Simulation summary

## Ni₂PdSn (P4/mmm)
SCAN results
computed Eg: 0.00 eV

## AlP (P42/mnm)
TM results
computed Eg: 1.82 eV
measured: AlP (phase not stated): band gap 2.45 eV (approximate)

## Ba₂AlTaO₆ (Fm-3m)
r2SCAN+D3(BJ)-ATM results
computed Eg: 4.16 eV

## Ta₆AlGa (Pm-3)
BEEF-vdW results
computed Eg: 0.00 eV

## KCaI₂Br (P1), +3% biaxial strain in the (001) plane, other dimensions held
HSE06 results
computed Eg: 4.91 eV

## NbIrTiAl (F-43m)
HSE06 results
remark: not the ground state
computed Eg: 0.00 eV

## LiAsF₆ (Fm-3m), on the lattice of LiPF6
r2SCAN results
computed Eg: 6.71 eV

## MoTe₂ (Pnnm)
PBEsol+DMFT results
computed Eg: 0.00 eV
measured: MoTe2 (phase not stated): band gap 1.0 eV (approximate)

## HfTaVSi6 (P2)
BEEF-vdW results
computed Eg: 0.00 eV

## BaCaSnSb2 (Cmc21), on the lattice of BaCaZnSb2
HSE06 results
computed Eg: 0.00 eV

## Hf₂Mn₃Ir (R-3m)
HSEsol results
remark: not the ground state
computed Eg: 0.00 eV

## SrCdCu₄O₆ (Pmm2), +3.6% biaxial strain in the (001) plane
HSE06 results
computed Eg: 0.00 eV

## BaSiF6 (Fm-3m), +4.5% biaxial strain in the (001) plane, other dimensions held
r2SCAN results
computed Eg: 7.34 eV

## KLiCdSe₂ (I-4m2)
evGW0@r2SCAN results
computed Eg: 2.86 eV

## MgSn₂ (C2/m), on the lattice of InSn2
LDA results
computed Eg: 0.00 eV

## BaCaIrGa (R3m)
TM results
computed Eg: 0.00 eV

## NiSi₂ (Fm-3m), +1.5% biaxial strain in the (110) plane
HISS results
computed Eg: 0.00 eV

## Mg₂LiInSe₄ (Cm)
HSE06 results
computed Eg: 2.27 eV

## stannite Cu2ZnSiTe4 (I-42m), at 1.5 GPa
HSE06 results
computed Eg: 1.14 eV
measured: Cu2ZnSiTe4 (stannite, I-42m) at ambient pressure: band gap 1.47 eV (300 K, direct)

## L10 MnAl, -0.5% uniaxial strain along [100]
r2SCAN+rVV10 results
computed Eg: 0.00 eV

## MgPd₅ (Cmmm)
r2SCAN results
computed Eg: 0.00 eV

## Hf₃TaC₂N₂ (Cmmm)
HISS+SOC results
computed Eg: 0.00 eV

## Rb₂AuI (Fm-3m), on the lattice of Cs2AuI
LDA (VWN) results
computed Eg: 2.55 eV

## Cs₂AgAuTiS₄ (C222), at 1 GPa
HISS+SOC results
computed Eg: 2.34 eV

## MgCd₂WO₆ (R3)
evGW0@r2SCAN results
remark: doubtful: differences from other cells or methods may come from unequal k-meshes, smearings or other settings
computed Eg: 4.07 eV

## MgCN₂ (P6₃/mmc), +2.25% shear strain between [1-100] and [0001]
GW (G0W0 from PBEsol) results
computed Eg: 6.12 eV

## Mg₂YSi₂ (P4/mmm)
optB88-vdW results
computed Eg: 0.00 eV

## Cu₂InGaTe₄ (I-42m), +1% biaxial strain in the (001) plane
r2SCAN0 results
computed Eg: 1.49 eV
measured: Cu2InGaTe4 (alloy, I-42d): band gap 1.27 eV (film, optical absorption)

## KInS (P21/m), +1% biaxial strain in the (001) plane
HISS+SOC results
computed Eg: 1.59 eV

## LaPtSi (I4₁md), -0.5% biaxial strain in the (001) plane
r2SCAN+SOC results
computed Eg: 0.00 eV
measured: unstrained LaPtSi (tI12, I41md): band gap 0 eV (a metal, no gap)

## Ge₂STe (R3m), at 6 GPa
r2SCAN0 results
computed Eg: 0.80 eV

## Ba₂Te₂SeS (P1), +2.4% biaxial strain in the (001) plane, other dimensions held
evGW0@r2SCAN results
computed Eg: 2.16 eV